formula, space group, system, theory, result, experiment
B3 HfN, -, -, MS2, N(E) within ~0.2 eV of EF 0.314 states/eV per atom; average vF 7.634 10⁵ m/s; total energy with respect to the NaCl-type structure 332.3 meV per atom, -
Co3Ti3Ge2Si, P-6, +1.5% biaxial strain in the (10-10) plane, PBEsol, N(E) within ~0.2 eV of EF 0.755 states/eV per atom; total energy per atom referenced to zero strain 5.126 meV per atom; average in-plane stress (σxx + σyy)/2 (tensile > 0) 4.728 GPa, -
hcp Tc, P63/mmc, at 20 GPa, PBE, N(E) within ~0.2 eV of EF 0.969 states/eV per atom; average vF 5.589 10⁵ m/s, -
MgInCH, P4/mmm, -, PBE, N(E) within ~0.2 eV of EF 0.120 states/eV per atom, -
SnAuAg, I4/mmm, -, PBE, N(E) within ~0.2 eV of EF 0.348 states/eV per atom, -
ReVSTe3, P3m1, at 1 GPa, rVV10, N(E) within ~0.2 eV of EF 0.995 states/eV per atom, -
CoRh, R-3m, +3.6% biaxial strain in the (11-20) plane, LAK, N(E) within ~0.2 eV of EF 0.828 states/eV per atom; average vF 4.668 10⁵ m/s; electron spin polarization in an energy window around EF -56.66 %; largest local magnetic moment (spin contribution) 2.214 μB, -
MoTaSe4, -, "ultrathin sheet, +1.5% uniaxial strain in its plane, at right angles to a shortest lattice vector", PBE, "N(E) within ~0.2 eV of EF 0.557 states/eV per atom; total energy per atom referenced to zero strain 2.274 meV per atom; σ2D (uniaxial, tensile positive) 1.387 N/m", -
GeSe2, -, ultrathin sheet, PBEsol, N(E) within ~0.2 eV of EF 0.316 states/eV per atom, -
SnPb2Ge, P-4m2, -2% uniaxial strain along [110], LAK, N(E) within ~0.2 eV of EF 0.202 states/eV per atom; average vF 6.361 10⁵ m/s; total energy per atom referenced to zero strain 1.124 meV per atom; applied uniaxial stress (σ > 0 for tension) -0.514 GPa, -
InTlSSe, P4/mmm, at 0.5 GPa, PBE, N(E) within ~0.2 eV of EF 0.491 states/eV per atom; average vF 7.333 10⁵ m/s, -
VWN2, P-3m1, -, PBEsol, N(E) within ~0.2 eV of EF 0.481 states/eV per atom; average vF 5.087 10⁵ m/s; polycrystalline shear modulus in the Voigt-Reuss-Hill approximation 245.8 GPa; Hill-averaged Young's modulus 606.8 GPa; C11 631.2 GPa; C12 249.8 GPa, -
SnHfS4, C2/m, -2.4% uniaxial strain along [001], LDA, N(E) within ~0.2 eV of EF 0.092 states/eV per atom, -
Fe3Ge, Pm-3m, -, PBE, N(E) within ~0.2 eV of EF 0.738 states/eV per atom; average vF 2.552 10⁵ m/s; electron spin polarization in an energy window around EF -54.15 %; largest local magnetic moment (spin contribution) 2.176 μB, "ordered moment 2.2 μB (for Fe, by magnetisation measurements)"
Cu6MoZr, Pmm2, -, WC, N(E) within ~0.2 eV of EF 0.432 states/eV per atom, -
WPb2, P6222, -, r2SCAN, N(E) within ~0.2 eV of EF 0.577 states/eV per atom, -